Calculated properties

Formula & Symmetry & System & Functional & Remark & Result & measured \\
\hline
BaO₆PbTi₂ & Pmm2, orthorhombic & keeping the BaPbZr₂O₆ lattice & MS2 & - & hole effective mass mh* harmonically averaged over directions 1.278 m0 & - \\
wurtzite GeSi & P6₃mc, hexagonal & uniaxial strain ε = -0.75% along [1-100] & GFN1-xTB (tight binding) & - & strain energy 0.448 meV atom⁻¹; stress along the uniaxial loading direction (positive for tension) -0.826 GPa & - \\
AlBi₂FeO₆ & R3, rhombohedral & - & SevenNet-0 (machine-learned potential) & not the ground state & lowest optical phonon frequency at Γ (imaginary shown as negative) 75.78 cm⁻¹ & - \\
Ta2Nb2AsP3 & C2 & +2% uniaxial strain along [100], other dimensions held & PET-OMat-S (machine-learned potential) & - & strain energy 8.138 meV atom⁻¹; stress along the uniaxial loading direction (positive for tension) 7.664 GPa & - \\
Hf₂MoSi₄Ti & Pmmm, orthorhombic & P = 3 GPa & revPBE & doubtful & DOS within ~0.2 eV of EF 0.584 states/eV per atom & - \\
HfZr & R-3m, rhombohedral & - & DFT (PBEsol) & - & enthalpy of formation 0.1 eV/atom & - \\
AuCdP₃ & C2/m, monoclinic & -1% (010) biaxial strain & PBE+D3(BJ) & doubtful: it includes the strain energy of another functional's geometry & strain energy 2.248 meV atom⁻¹ & - \\
FeMnNi₆ & P4/mmm, tetragonal & P = 5 GPa & WC & - & DOS within ~0.4 eV of EF 0.897 states/eV per atom; degree of spin polarisation around EF -15.20 %; maximum local spin moment 3.032 μB & - \\
hcp La & P63/mmc & - & DFT (PBEsol) & doubtful & DOS within ~0.2 eV of EF 1.825 states/eV per atom & - \\
CuO₆Pb₂W & I4/m, tetragonal & - & DFT (PBEsol) & - & enthalpy of formation -1.5 eV/atom & - \\
4H-silicon carbide & - & P63mc configuration 2 prior to optimization & HSE06@PBE & - & computed bandgap energy 3.2 eV & band gap 3.2 eV (4H, 298 K) \\
TiTaW2Co12 & Amm2 & - & PET-OMat-S (machine-learned potential) & without LO-TO splitting & highest Γ-point phonon frequency 274 cm⁻¹ & - \\
tausonite (strontium titanate) & - & - & DFT-LDA & - & atomic volume 11 Å3/atom & volume 11.91 Å³/atom (diffraction) \\
bismuth antimonate (BiSbO₄) & Pnna, orthorhombic & P = 5 GPa & DFT (PBEsol) & - & atomic volume 13 Å3/atom & BiSbO4 (C2/c) at ambient pressure: volume 12.86 Å³/atom (293 K, diffraction) \\
SnMoSe4 & P2/m & - & r2SCAN+rVV10 & doubtful: it includes the strain energy of another functional's geometry & enthalpy of formation -0.4 eV/atom & - \\
InGa2P3 & P63mc & - & HSE06 hybrid DFT & - & computed Eg (direct) 1.682 eV & - \\
Mg₃O₅Sn₂ & Immm, orthorhombic & - & MACE-MPA-0 (machine-learned potential) & - & atomic volume 14 Å3/atom & - \\
Ge₂Te₅V₂ & P-3m1, trigonal & -0.5% (0001) biaxial strain & rVV10 & - & atomic volume 27 Å3/atom & - \\
S₂Se₂VW & P3m1, trigonal & under biaxial strain of +2.4% in the (0001) plane, other dimensions fixed & DFT-LDA & - & magnetization M 0.1 μB/atom & - \\
vacancy-ordered double perovskite cesium hafnium iodide & - & +2% (110) biaxial strain & r2SCAN meta-GGA & without LO-TO splitting & highest Γ-point phonon frequency 150 cm⁻¹ & - \\
alpha′-Ag3In & Pm-3m & - & r2SCAN meta-GGA & - & atomic volume 18 Å3/atom & volume 17.79 Å³/atom (diffraction) \\
SiO2 & P213 & +1.2% uniaxial strain along [110] & DFT (PBEsol) & - & theoretical density 2.123 g/cm^3; mean nearest-neighbor separation 1.615 Å; shortest O nearest-neighbour distance 1.610 Å; d_max from O to its first coordination shell 1.620 Å; avg. transverse strain εT 0.279 % & unstrained SiO2 (hexagonal quartz-like): density 2.65 g/cm³ \\
Si3GeO8 & C2/m & - & DFT (PBEsol) & - & theoretical density 4.815 g/cm^3; mean nearest-neighbor separation 1.775 Å; a-axis lattice constant 8.472 Å; lattice parameter b 5.460 Å; lattice constant c 4.248 Å; lattice angle β of the conventional cell 90.45 ° & - \\
Ge₇Si₄Sn₃ & R3m, rhombohedral & +0.8% (0001) biaxial strain & DFT (PBE) & - & strain energy 1.242 meV atom⁻¹; direction-averaged in-plane stress σip (positive for tension) 1.064 GPa & - \\
N₃NbTaV & P-6m2, hexagonal & ordered P-6m2 structure with 0% unlike-atom pairs & DFT (PBE) & - & atomic volume 10 Å3/atom & - \\
CuPd₅Sn₆ & P-3m1, trigonal & - & PET-OMat-S (machine-learned potential) & - & second-order elastic constant C44 49.10 GPa; ν_VRH 0.395; polycrystalline longitudinal sound velocity 3.671 km s⁻¹; isotropic aggregate VS 1.531 km s⁻¹; Debye temperature derived from elastic moduli 188.4 K & - \\
C₂Er₃Fe₇ & P6₃/mmc, hexagonal & - & DFT (PBE) & - & atomic volume 13 Å3/atom & - \\
MoO₆W & P4mm, tetragonal & uniaxial strain ε = -1.5% along [100] & PET-MAD-S 1.6 (machine-learned potential) & - & atomic volume 14 Å3/atom & - \\
AgLuSSe & I4₁md, tetragonal & - & DFT (PBE) & - & electron band mass 0.20 m0 & - \\
AgCu₂Pt & P2, monoclinic & - & EAM (force field) & - & lowest optical phonon frequency at Γ (imaginary shown as negative) 54.72 cm⁻¹ & - \\
schuetteite (Hg₃O₆S) & P3₁21, trigonal & +2.4% (0001) biaxial strain & r2SCAN+rVV10 & - & computed Eg (direct) 0.735 eV & - \\
Ta2O5 & C2/m & started as C2/m & DFT-LDA & - & minimum distance from Ta to any other atom 1.891 Å & - \\